Simulation summary

* zinc-blende BeSe, +4.5% shear strain between [110] and [001]: PBEsol (remark: without LO-TO splitting) top zone-centre optical mode 523 cm⁻¹; vs expt.: BeSe (F-43m): highest zone-centre phonon = 501 cm⁻¹ (film, Raman scattering)